Simulation summary

ordered GaP₀.₇₅As₀.₂₅ (P-4m2), Pᵢ[0] center, 32-atom cell
functional: GGA-PBE
calculated width of the largest electronic gap close to E_F: 0.524 eV
calculated E_gap (HOMO-LUMO): 0.000 eV
observed: GaP0.75As0.25 (alloy, F-43m): band gap = 2.12 eV (300 K, indirect, single-crystal epitaxial film, optical measurement)

rocksalt AlN, In_Al center, 1 in 16
functional: GGA-PBE
calculated width of the largest electronic gap close to E_F: 4.104 eV
calculated E_gap (HOMO-LUMO): 4.104 eV
observed: undoped AlN (P63mc): band gap = 6.19 eV (7 K)

anatase-type SnO₂ (I4₁/amd)
functional: PBE+D3(BJ)
calculated width of the largest electronic gap close to E_F: 1.690 eV
calculated E_gap (HOMO-LUMO): 1.690 eV
observed: SnO2 (phase not stated): band gap = 3.6 eV (bulk, approximate)

w-BN (P63mc), O substituting for N, 1 in 18
functional: GGA-PBE
calculated width of the largest electronic gap close to E_F: 5.075 eV
calculated E_gap (HOMO-LUMO): 0.000 eV
observed: undoped BN (hexagonal, P63/mmc): band gap = 6.4 eV (approximate)

Tl₂O, N_O center in a sheet, 11.1% N
functional: r²SCAN
calculated width of the largest electronic gap close to E_F: 0.678 eV
calculated E_gap (HOMO-LUMO): 0.678 eV

MgCd₅Se₃Te₃ (P3m1), S_Te center (next to 3 Cd and 1 Mg), 1 in 9
functional: HSE06@PBE
calculated width of the largest electronic gap close to E_F: 1.006 eV
calculated E_gap (HOMO-LUMO): 1.006 eV

BiSb₃Te₆, Va_Te[0] center (site 6 of 6) in a sheet, 20-atom cell
functional: SCAN
calculated width of the largest electronic gap close to E_F: 0.306 eV
calculated E_gap (HOMO-LUMO): 0.306 eV

hexagonal BaTiO₃ (P6₃/mmc), In_Ti center (site 2 of 2), 1 in 6
functional: GGA-PBEsol
calculated width of the largest electronic gap close to E_F: 2.076 eV
calculated E_gap (HOMO-LUMO): 0.000 eV
observed: undoped BaTiO3 (perovskite, P4mm): band gap = 3.3 eV (approximate)

ordered Al₀.₅In₀.₅N (R-3m), In_Al[0] center, 28-atom cell
functional: PW91
calculated width of the largest electronic gap close to E_F: 1.911 eV
calculated E_gap (HOMO-LUMO): 1.911 eV
observed: Al0.5In0.5N (alloy, wurtzite, P63mc): optical gap = 2.56 eV (film, sputtered on sapphire, degenerate n-type 10^20-10^21 cm-3, Burstein-Moss shifted)

ordered In₀.₅Ga₀.₅N (Cm), Si_Ga center (site 2 of 3), 1 in 9
functional: GGA-PBEsol
calculated width of the largest electronic gap close to E_F: 0.417 eV
calculated E_gap (HOMO-LUMO): 0.000 eV
observed: In0.5Ga0.5N (alloy, wurtzite, P63mc): band gap = 1.75 eV (film, 295 K, optical absorption)

ordered W₀.₅Mo₀.₅Se₂ (Pmma), Va_Se[0] center (next to 2 Mo and 1 W), 24-atom cell
functional: r2SCAN+rVV10
calculated width of the largest electronic gap close to E_F: 0.409 eV
calculated E_gap (HOMO-LUMO): 0.409 eV
observed: W0.5Mo0.5Se2 (monolayer, P63/mmc): optical gap = 1.65 eV (monolayer, 12 K, photoluminescence)

zincblende MgSe (F-43m), Va_Mg[0] center, 32-atom cell
functional: PW91
calculated width of the largest electronic gap close to E_F: 2.248 eV
calculated E_gap (HOMO-LUMO): 0.000 eV
observed: undoped MgSe (zinc blende, F-43m): band gap = 4.05 eV (300 K)

SnGe₃Si₂N₈ (Pm), C_N center (site 1 of 8), 12.5% C
functional: GGA-PBE
calculated width of the largest electronic gap close to E_F: 0.883 eV
calculated E_gap (HOMO-LUMO): 0.000 eV

K₃NbO₈ (I-42m), Na_K center (8-fold site), 1 in 12
functional: LDA
calculated width of the largest electronic gap close to E_F: 2.631 eV
calculated E_gap (HOMO-LUMO): 2.631 eV

InGaO₃ (R3c), Si_Ga center, 1 in 8
functional: PBEsol+D3
calculated width of the largest electronic gap close to E_F: 1.548 eV
calculated E_gap (HOMO-LUMO): 0.000 eV
observed: undoped InGaO3 (β-Ga2O3 type, C2/m): band gap = 3.3 eV (approximate)

LuSi2NbO8 (I-4m2), Ga substituting for Si (site 1 of 2), 1 in 6
functional: HSE
calculated width of the largest electronic gap close to E_F: 3.468 eV
calculated E_gap (HOMO-LUMO): 0.000 eV
maximum local spin moment: 0.222 μB

ordered Mg₀.₅Zn₀.₅O (R3m)
functional: PBE+U
calculated width of the largest electronic gap close to E_F: 1.734 eV
calculated E_gap (HOMO-LUMO): 1.734 eV
observed: Mg0.5Zn0.5O (alloy): band gap = 4.5 eV (film)

α-Si3N4 (P31c), neutral O interstitial, 28-atom cell
functional: GGA-PBE
calculated width of the largest electronic gap close to E_F: 3.823 eV
calculated E_gap (HOMO-LUMO): 3.823 eV
observed: undoped Si3N4 (P31c): optical gap = 5.6 eV (powder, diffuse reflectance edge)

rocksalt ZnO, Va_O[0] center, 32-atom cell
functional: AM05
calculated width of the largest electronic gap close to E_F: 1.249 eV
calculated E_gap (HOMO-LUMO): 1.249 eV
observed: undoped ZnO (wurtzite, P63mc): band gap = 3.37 eV

Na6S5O (P31m), neutral Na vacancy (11-fold site), 36-atom cell
functional: GGA-PBEsol
calculated width of the largest electronic gap close to E_F: 0.893 eV
calculated E_gap (HOMO-LUMO): 0.000 eV

ordered Ge₀.₂Si₀.₈C (I-4m2), Si_Ge[0] center, 50-atom cell
functional: HSE06@PBE
calculated width of the largest electronic gap close to E_F: 2.303 eV
calculated E_gap (HOMO-LUMO): 2.303 eV

K2TaSbO6 (Fm-3m)
functional: HSE03
calculated width of the largest electronic gap close to E_F: 4.093 eV
calculated E_gap (HOMO-LUMO): 4.093 eV

ordered Ge₀.₅Si₀.₅O₂ (P-42₁m), Va_O[0] center (next to 1 Ge and 2 Si), 24-atom cell
functional: GGA-PBEsol
calculated width of the largest electronic gap close to E_F: 2.471 eV
calculated E_gap (HOMO-LUMO): 2.471 eV

Sc₂InAlN₄ (P2/m)
functional: HSE
calculated width of the largest electronic gap close to E_F: 2.630 eV
calculated E_gap (HOMO-LUMO): 2.630 eV

H₄PF (P6₃mc), Se_F center, 1 in 6
functional: LDA
calculated width of the largest electronic gap close to E_F: 5.620 eV
calculated E_gap (HOMO-LUMO): 0.000 eV

CdHgSTe (P3m1), Cd_Te[0] center, under +0.8% of biaxial strain in the (0001) plane (on the ordered crystal's own axes), 36-atom cell
functional: HSEsol
calculated width of the largest electronic gap close to E_F: 0.224 eV
calculated E_gap (HOMO-LUMO): 0.224 eV

Cs2SiF6 (Fm-3m), neutral F vacancy, 36-atom cell
functional: PBE0@PBE
calculated width of the largest electronic gap close to E_F: 5.987 eV
calculated E_gap (HOMO-LUMO): 3.357 eV
total magnetization of the cell: 1 μB
maximum local spin moment: 0.220 μB

PtPdS₄, two-dimensional (2D) nanosheet
functional: GGA-PBE
calculated width of the largest electronic gap close to E_F: 1.170 eV
calculated E_gap (HOMO-LUMO): 1.170 eV

HfZrSi2O8 (I-4)
functional: GLLB-SC
calculated width of the largest electronic gap close to E_F: 7.446 eV
calculated E_gap (HOMO-LUMO): 7.446 eV

K₂TaNbO₆ (Fm-3m)
functional: B3LYP
calculated width of the largest electronic gap close to E_F: 3.432 eV
calculated E_gap (HOMO-LUMO): 3.432 eV
observed: KTa0.5Nb0.5O3 (alloy): band gap = 3.6 eV

Mo₄S₄SeTe₃ (P3m1)
functional: r2SCAN0
calculated width of the largest electronic gap close to E_F: 1.048 eV
calculated E_gap (HOMO-LUMO): 1.048 eV

ZnCdGaAl₃O₈ (R3m)
functional: HSE06@PBE
calculated width of the largest electronic gap close to E_F: 4.599 eV
calculated E_gap (HOMO-LUMO): 4.599 eV